First-principles data

## Na<sub>2</sub>LiF<sub>3</sub> (space group #71)
PET-MAD-S 1.6+D3(BJ) (machine-learned potential) results
E<sub>form</sub>: -3.05 eV atom⁻¹

## double perovskite Ba2MgWO6 (space group Fm-3m)
DFT-LDA results
V/N: 12.8 Å^3/atom
measured: volume 13.32 Å³/atom (diffraction)

## Si<sub>5</sub>Sn (space group #155)
GGA-PBEsol results
ρ<sub>0λ</sub> along c: 5.485 10⁻¹⁶ Ω m²

## hexagonal niobium diboride
PET-OMAD-S (machine-learned potential) results
V/N: 9.1 Å^3/atom

## W<sub>2</sub>IrAg (space group #25)
SevenNet-l3i5 (machine-learned potential) results
V/N: 15.9 Å^3/atom

## InBPSb (space group #160), +1.5% biaxial strain in the (0001) plane
vdW-DF-C09 results
computed energy band gap: 0.51 eV

## ScAgS<sub>2</sub> (space group #156)
GGA-PBEsol results
θ<sub>D</sub> from the mean sound velocity: 271.4 K

## rock-salt cadmium(II) selenide
rSCAN results
remark: doubtful
density of states within about 0.2 eV of the Fermi energy: 0.066 states/eV per atom

## hcp scandium
GGA-PBEsol results
C13: 29.80 GPa
C33: 105.9 GPa
C44: 32.62 GPa
Poisson's ratio (Voigt–Reuss–Hill average): 0.250
speed of sound (longitudinal, polycrystalline): 5.720 km s⁻¹
transverse wave speed c<sub>T</sub> in a polycrystalline solid: 3.304 km s⁻¹
measured: C13 29.4 GPa (single crystal), C33 106.9 GPa (α, hcp, 300 K), C44 27.7 GPa (hcp, single crystal, 298 K), Poisson's ratio 0.27 (polycrystal, 298 K), longitudinal speed of sound 5.57 km/s (polycrystal, transducer transit time), transverse speed of sound 3.07 km/s (polycrystal, transducer transit time)

## BeMoO4 (space group I-4)
SevenNet-0 (machine-learned potential) results
V/N: 20.4 Å^3/atom

## ordered Hf<sub>0.5</sub>Ti<sub>0.5</sub>C (space group #141)
PET-OMAD-S (machine-learned potential) results
E<sub>form</sub>: -0.92 eV atom⁻¹

## TaGeC2 (space group R3m)
r²SCAN results
lowest Γ-point phonon frequency excluding acoustic modes (imaginary reported as negative): 101.9 cm⁻¹